Q: What does r2SCAN give for Li4Rb3KTe4 (space group #107) (-1% (001) biaxial strain)?
A: The volume is 31.7 Å³/atom.

Q: What does PBEsol give for GaAl4NP4 (space group #44)?
A: The volume is 18.1 Å³/atom.

Q: What does PBEsol give for orthorhombic BaSi2 (space group Pnma) (at 4 GPa)?
A: The volume is 25.4 Å³/atom.
Experiment gives BaSi2 (Pnma) at ambient pressure a volume of 29.03 Å³/atom (diffraction).

Q: What does PET-OMAD-S (machine-learned potential) give for B8 beryllium telluride (under 10 GPa pressure)?
A: The volume is 16.7 Å³/atom.

Q: What does PBEsol give for Ni4PtMn (space group #12)?
A: The volume is 11.5 Å³/atom.

Task: estimate the PET-OMat-S (machine-learned potential) result for UVC2 (space group Pnma) (+1.5% uniaxial strain along [001]).
Answer: volume 12.0 Å³/atom

Task: estimate the PBEsol result for Pb2Ir3Co3Ca4 (space group #166).
Answer: volume 18.7 Å³/atom

Task: estimate the SevenNet-l3i5 (machine-learned potential) result for NpAsTe (space group #129).
Answer: volume 25.1 Å³/atom

Q: What does r2SCAN+SOC give for LaPo (space group Fm-3m)?
A: The volume is 36.7 Å³/atom.

Q: What does r2SCAN give for Cr3C2 (space group Cmcm) (+2% biaxial strain in the (001) plane)?
A: The volume is 9.0 Å³/atom.
Experiment gives unstrained Cr3C2 (Pnma) a volume of 8.98 Å³/atom (diffraction).

Task: estimate the LDA result for CrCdTlCl6 (space group #149).
Answer: volume 25.5 Å³/atom

Q: What does PET-OMat-S (machine-learned potential) give for NiFeYBaO5 (space group #99)?
A: The volume is 13.2 Å³/atom.

Q: What does r2SCAN give for AlIn6P3As4 (space group #160)?
A: The volume is 21.3 Å³/atom.

Task: estimate the MACE-MPA-0 (machine-learned potential) result for Hf2Sn (space group I4/mmm).
Answer: volume 21.6 Å³/atom

Q: What does PBEsol give for In4Cu4La3 (space group #217)?
A: The volume is 22.2 Å³/atom.

Q: What does r2SCAN give for ZnPb2S3 (space group #38)?
A: The volume is 24.4 Å³/atom.

Q: What does r2SCAN give for Ni3CoZr2Ge3 (space group #38) (-1% (001) biaxial strain)?
A: The volume is 14.0 Å³/atom.

Q: What does r2SCAN give for SrAg3Ga (space group I4mm)?
A: The volume is 22.7 Å³/atom.

Q: What does r2SCAN give for K2PdHg2Cl8 (space group C2/m) (+3% biaxial strain in the (100) plane)?
A: The volume is 28.2 Å³/atom.

Task: estimate the PBEsol result for PtIrRaSe6 (space group #149).
Answer: volume 28.8 Å³/atom

Q: What does r2SCAN give for rock-salt lanthanum monosulphide (space group #225)?
A: The volume is 25.5 Å³/atom.
Experimentally, it has a volume of 25.08 Å³/atom (diffraction).

Q: What does PET-MAD-S 1.6 (machine-learned potential) give for SnS (stannous sulfide) (space group #186) (under 1.5 GPa pressure)?
A: The volume is 29.0 Å³/atom.
As measured, SnS (Pnma) at ambient pressure has a volume of 24.54 Å³/atom (diffraction).

Q: What does rVV10 give for C6H6BFO2 (space group #14) (+1% (010) biaxial strain)?
A: The volume is 9.5 Å³/atom.
Measurements on unstrained C6H6BFO2 (P21/c) find a volume of 9.74 Å³/atom (100 K, diffraction).

Task: estimate the SevenNet-0 (machine-learned potential) result for VTlF6 (space group #148) (remark: doubtful: it relaxed to a cell whose proportions differ from the given one's by over 8%).
Answer: volume 20.5 Å³/atom

Task: estimate the MACE-MPA-0 (machine-learned potential) result for SnMnCl6 (space group #149) (remark: not the ground state).
Answer: volume 24.8 Å³/atom

Q: What does PBEsol give for NaCdI3 (space group R-3)?
A: The volume is 35.6 Å³/atom.

Q: What does r2SCAN+D4 give for C10H10Br6IN2P (space group C2/m) (at 1 GPa)?
A: The volume is 15.0 Å³/atom.

Q: What does r2SCAN+D3(BJ) give for C2Cl4N3P (space group #63) (under 0.5 GPa pressure)?
A: The volume is 18.6 Å³/atom.

Q: What does rev-vdW-DF2 give for C3BrN (space group P21/m)?
A: The volume is 18.6 Å³/atom.

Q: What does PET-OMat-S (machine-learned potential) give for CuAg8 (space group #12)?
A: The volume is 17.2 Å³/atom.

Task: estimate the r2SCAN+D3(BJ) result for ZrS3 (space group Cmcm).
Answer: volume 21.2 Å³/atom

Task: estimate the SevenNet-0 (machine-learned potential) result for CoNi5 (space group P-62m).
Answer: volume 10.9 Å³/atom